When SiCl3N(C(CH3)(NCH3))(CH3) adsorbed on the mixed Ni/Si-terminated NiSi(111) surface is calculated with RPBE//rev-vdW-DF2 (remark: the same calculation in rev-vdW-DF2 missed its lab check; a lower, chelated state may have been missed), the adsorption energy, with more negative values meaning stronger binding is 0.73 eV and the formation energy, gas references CH4, NH3, SiH4, HCl and H2 is 3.67 eV.
We ran PBE0-D3(BJ)/SMD//B3LYP-D4 on the aqueous cleavage of the Si-Cl bond of SiH2(SiH3)-Cl (a cluster model of silicon after a halogen's etch) by acid hydrolysis with H3O⁺ (3 further explicit waters, etchant at 1 mol/L, associative path) (remark: this method missed its lab check; probably too high, as the hydronium must stay beside the bond) and found that its complexation free energy at 25 °C (reactant complex minus separated reactants) is 35.3 kJ mol⁻¹, its G(adduct intermediate) − G(separated reactants) at 25 °C is 52.6 kJ mol⁻¹, its ΔG(TS2, Si–Cl cleavage + H transfer) vs. separated reactants at 25 °C is 64.8 kJ mol⁻¹ and its ΔGPC relative to isolated reactants (T = 25 °C) is 51.4 kJ mol⁻¹.
We ran RPBE//rev-vdW-DF2 on the Ir(CH2CHCH2)(CH2CCH2)* → Ir(CH2CHCH2)* + CH2CCH2* reaction on silicon-terminated IrSi(011) (axes b < a < c) and found that its ETS − EIS, with the adsorbed reactant as initial state is 0.77 eV.
When the reaction [C2H3O2]* + Mo(C6H6)2 → [C2H3O2]Mo(C6H6)* + C6H6 at a full inhibitor layer of acetic acid (bound by AcOH + OH* → C2H3O2* + H2O; 3.4 per nm²), less one molecule per cell, on amorphous SiO2 with 4.1×10¹⁴ OH/cm² (cell footprint 1.45 nm², gas pressure set to 10 Pa) is calculated with transition-state theory on rev-vdW-DF2//r2SCAN+rVV10 (remark: not checked against measurements; from a constrained structure, not a true saddle; one patch of a glass that a learned potential made; the slab has a lower form; with estimated vibrations), the Arrhenius activation energy of the reaction from the adsorbed state at 250 °C is 1.64 eV and the log10(k/s⁻¹) from the adsorbed state at 250 °C is -3.8.
We ran DD-RSH-CAM on a C interstitial (C_i) in Y3Al5O12 garnet and found that its distance between C and its nearest neighbor O in the +4 charge state is 1.24 Å, its distance between C and its nearest neighbor O in the +2 charge state is 1.29 Å, its distance between C and its nearest neighbor O in the +1 charge state is 1.33 Å, its distance between C and its nearest neighbor O in the 0 charge state is 1.28 Å, its distance between C and its nearest neighbor O in the -1 charge state is 1.38 Å and its distance between C and its nearest neighbor O in the -2 charge state is 1.50 Å.
When the reaction RuOF4(g) + 3 CO(g) → Ru(s) + 2 CF2O(g) + CO2(g) is calculated with r2SCAN+rVV10//rev-vdW-DF2 (remark: this method missed its lab check, putting depositions too far uphill), the electronic energy change of the reaction, ΔE is -5.76 eV, the Gibbs reaction energy at 200 °C, all gases at 1 bar each is -4.68 eV, the Gibbs reaction energy at 300 °C, all gases at 1 bar each is -4.49 eV and the Gibbs reaction energy at 400 °C, all gases at 1 bar each is -4.30 eV.
When L10 CuAu is calculated with DFT (r2SCAN) (remark: the lattice has imaginary phonons at 295 K in one or more functionals), the lattice parameter a is 2.864 Å and the lattice parameter c is 3.543 Å. As measured, it has a = 2.8, c = 3.67 Å (diffraction).
When an added Bi atom in a-SiCN:H (H content 39 at.%) (in the 0 charge state, mean over the most stable site of each cell) is calculated with r2SCAN+rVV10 on r2SCAN geometries (remark: not checked against measurements; the glass is a bond-switching model; the glass settled further in some cells), the incorporation energy with respect to bulk Bi is 1.52 eV and the solution energy relative to a free bismuth atom is -1.03 eV.